First-principles data

Sc6Al2NO (Fm-3m); HSEsol (remark: without LO-TO splitting); highest phonon wavenumber at q = 0 (without LO–TO splitting) 546 1/cm
HgZnS2 (Pmc21); DFT-r2SCAN (remark: without LO-TO splitting); highest phonon wavenumber at q = 0 (without LO–TO splitting) 323 1/cm
Pt8NiPd (P4/m), -0.8% (001) biaxial strain; DFT-r2SCAN (remark: doubtful: the cells may be in different spin or electronic states, so their differences needn't come from the stated change; without LO-TO splitting); highest phonon wavenumber at q = 0 (without LO–TO splitting) 195 1/cm
cubic BaF2 (Fm-3m), started as fluorite; DFT-r2SCAN (remark: without LO-TO splitting); highest phonon wavenumber at q = 0 (without LO–TO splitting) 244 1/cm [measured: highest zone-centre phonon = 240.9 cm⁻¹ (fluorite, single crystal, 300 K, Raman spectroscopy)]
K2Mg3GeP4 (C222); PET-OMat-S (machine-learned potential) (remark: without LO-TO splitting); highest phonon wavenumber at q = 0 (without LO–TO splitting) 362 1/cm
VMoSSe3 (P3m1); rVV10 (remark: without LO-TO splitting); highest phonon wavenumber at q = 0 (without LO–TO splitting) 403 1/cm
Sn7Ge3PbSi (P3m1), under 3 GPa; PET-OMat-S (machine-learned potential) (remark: without LO-TO splitting); highest phonon wavenumber at q = 0 (without LO–TO splitting) 315 1/cm
wurtzite-stannite MgCu2SiSe4, ε_[010] = -2.4%, uniaxial; DFT-r2SCAN (remark: without LO-TO splitting); highest phonon wavenumber at q = 0 (without LO–TO splitting) 422 1/cm
Ga2PN (P4/mmm), +2.4% (001) biaxial strain; PET-OMAD-S (machine-learned potential) (remark: without LO-TO splitting); highest phonon wavenumber at q = 0 (without LO–TO splitting) 434 1/cm
Ba3SrGa4Si4 (P-6m2); PET-MAD-S 1.6 (machine-learned potential) (remark: without LO-TO splitting); highest phonon wavenumber at q = 0 (without LO–TO splitting) 355 1/cm
elemental selenium (C2/m), under 4 GPa; DFT (LDA) (remark: doubtful; without LO-TO splitting); highest phonon wavenumber at q = 0 (without LO–TO splitting) 166 1/cm [measured: Se (trigonal, P3121) at ambient pressure: highest zone-centre phonon = 233 cm⁻¹ (vibrational spectroscopy)]
V2Mn3Si (R-3m); DFT-r2SCAN (remark: doubtful; without LO-TO splitting); highest phonon wavenumber at q = 0 (without LO–TO splitting) 549 1/cm
Zr2Fe (Cmcm); DFT-r2SCAN (remark: doubtful; without LO-TO splitting); highest phonon wavenumber at q = 0 (without LO–TO splitting) 205 1/cm
Lu2PbI2 (R-3m), -0.75% (0001) biaxial strain; rVV10 (remark: without LO-TO splitting); highest phonon wavenumber at q = 0 (without LO–TO splitting) 134 1/cm
stannite copper cadmium tin sulphide, ε_[001] = +1.2%, uniaxial; PET-OMAD-S (machine-learned potential) (remark: without LO-TO splitting); highest phonon wavenumber at q = 0 (without LO–TO splitting) 333 1/cm
aluminium orthovanadate (F-43m); PET-OMAD-S (machine-learned potential) (remark: without LO-TO splitting); highest phonon wavenumber at q = 0 (without LO–TO splitting) 1027 1/cm
magnesium telluride (P42/mnm), under 4 GPa; DFT (LDA) (remark: without LO-TO splitting); highest phonon wavenumber at q = 0 (without LO–TO splitting) 198 1/cm
AgNiIn2Bi2 (F222); DFT-PBEsol (remark: without LO-TO splitting); highest phonon wavenumber at q = 0 (without LO–TO splitting) 152 1/cm
Cd3ZnSTe3 (R3m), -1.5% biaxial strain in the (11-20) plane; Stillinger-Weber (force field) (remark: without LO-TO splitting); highest phonon wavenumber at q = 0 (without LO–TO splitting) 347 1/cm
Sn3Se4Te2 (P-3m1), ε_[11-20] = +1.6%, uniaxial; r²SCAN+D3(BJ) (remark: without LO-TO splitting); highest phonon wavenumber at q = 0 (without LO–TO splitting) 241 1/cm
BaSe2Te (Cc); DFT-HSE06 (remark: doubtful: it relaxed to a cell whose proportions differ from the given one's by over 8%; without LO-TO splitting); highest phonon wavenumber at q = 0 (without LO–TO splitting) 227 1/cm
L12 Ni3Sn (Pm-3m), +3% biaxial strain parallel to (001), zero out-of-plane strain; PET-MAD-S 1.6 (machine-learned potential) (remark: without LO-TO splitting); highest phonon wavenumber at q = 0 (without LO–TO splitting) 222 1/cm
TiAl3-type TaPt3, keeping the VPt3 lattice; DFT-HSE06 (remark: without LO-TO splitting); highest phonon wavenumber at q = 0 (without LO–TO splitting) 190 1/cm
NbRu2Al (Fm-3m), +0.5% (001) biaxial strain; PET-OMat-S (machine-learned potential) (remark: without LO-TO splitting); highest phonon wavenumber at q = 0 (without LO–TO splitting) 295 1/cm